DFT results

xenotime YPO4 in I41/amd / rev-vdW-DF2 / volume 12 Å³/atom; vs measured: volume = 11.94 Å³/atom (diffraction)
phenacite (beryllium orthosilicate) / DFT-PBE / volume 9 Å³/atom; vs measured: volume = 8.82 Å³/atom (diffraction)
D024 TiPd3 in No. 194 / AM05 / volume 14 Å³/atom; vs measured: TiPd3 (Pm-3m): volume = 13.94 Å³/atom (diffraction)
ZrPt in No. 63 / rVV10 / volume 20 Å³/atom; vs measured: ZrPt (Pm-3m): volume = 18.13 Å³/atom (diffraction)
USi3 (uranium trisilicide) in No. 221 / r²SCAN+D4 / volume 16 Å³/atom; vs measured: volume = 16.44 Å³/atom (diffraction)
Ba2GdNbO6 in I4/m / revPBE / volume 16 Å³/atom; vs measured: volume = 15.33 Å³/atom (diffraction)
V5Ge3 in No. 140 / hybrid DFT (HSE06) / volume 14 Å³/atom; vs measured: V5Ge3 (P63/mcm): volume = 14.23 Å³/atom (diffraction)
eta-Ti4Ni2O / rVV10 / volume 13 Å³/atom; vs measured: volume = 12.98 Å³/atom (diffraction)
KInSe2 in No. 15 / MS2 / volume 32 Å³/atom; vs measured: volume = 31.17 Å³/atom (diffraction)
Ba2HgS5 in No. 62 / optB88-vdW / volume 28 Å³/atom; vs measured: volume = 27.67 Å³/atom (293 K, diffraction)
AlCl3 (aluminum trichloride) in No. 12 / MS2 / volume 24 Å³/atom; vs measured: volume = 22.09 Å³/atom (diffraction)
B2 RhGa in Pm-3m / vdW-DF3-opt2 / volume 14 Å³/atom; vs measured: volume = 13.55 Å³/atom (diffraction)